First-principles data

[DFT-r2SCAN] ordered Sn0.25Ge0.75S (Cmmm, No. 65): calculated bandgap energy = 0.00 eV; vs lab value: Sn0.25Ge0.75S (Pnma): band gap 1.4 eV (nanostructure, diffuse reflectance)
[DFT-HSE06] ordered Sc0.75In0.25N (Cmmm, No. 65), -1.2% biaxial strain in the (001) plane: calculated bandgap energy = 1.78 eV
[HSE06@PBE] Rb2TeCl3Br3 (R3m, No. 160), +1.5% uniaxial strain along [11-20]: calculated bandgap energy = 2.87 eV
[rev-vdW-DF2] ordered MoSe0.5Te1.5 (P3m1, No. 156), -0.5% biaxial strain in the (0001) plane: calculated bandgap energy = 0.63 eV
[WC] MgAg (R-3m, No. 166): calculated bandgap energy = 0.00 eV; vs lab value: MgAg (Pm-3m): band gap 0 eV (metallic, no gap)
[DFT-r2SCAN] ordered Mg0.5Zn0.5O (P3m1, No. 156), -1% uniaxial strain along [0001]: calculated bandgap energy = 2.26 eV; vs lab value: Mg0.5Zn0.5O (alloy): band gap 4.5 eV (film)
[r2SCAN+D3(BJ)] titanium(IV) bromide (TiBr4) (C2/c, No. 15), +2.4% biaxial strain in the (001) plane, other dimensions held: calculated bandgap energy = 2.01 eV
[DFT-PBE] AlIn2Cu3O6 (C2/m, No. 12), +2% biaxial strain in the (001) plane: calculated bandgap energy = 0.39 eV
[DFT (LDA)] PdGeO2 (R-3m, No. 166): calculated bandgap energy = 0.00 eV
[HSE06@PBE] Sn4Se5S3 (Cm): calculated bandgap energy = 1.28 eV
[PBE+D3(BJ)] Al3Ga3P5As (Pmm2, No. 25), +1% uniaxial strain along [100]: calculated bandgap energy = 1.46 eV
[DFT (LDA)] InBi2SbS6 (R3m, No. 160): calculated bandgap energy = 0.40 eV
[WC] ordered BaZr0.5Ti0.5O3 (Fm-3m, No. 225), started as R3m: calculated bandgap energy = 2.29 eV; vs lab value: BaZr0.5Ti0.5O3 (alloy, Pm-3m): band gap 3.3 eV (diffuse reflectance)
[PBEsol0] titanium(IV) oxide-II: calculated bandgap energy = 4.90 eV; vs lab value: TiO2 (Pbcn): band gap 3.18 eV (powder, nanostructure, valence-loss EELS and UV-VIS diffuse reflectance)
[HSEsol] chalcopyrite SnBeP2: calculated bandgap energy = 1.48 eV
[PBE+SOC] CuPt (P-6m2, No. 187): calculated bandgap energy = 0.00 eV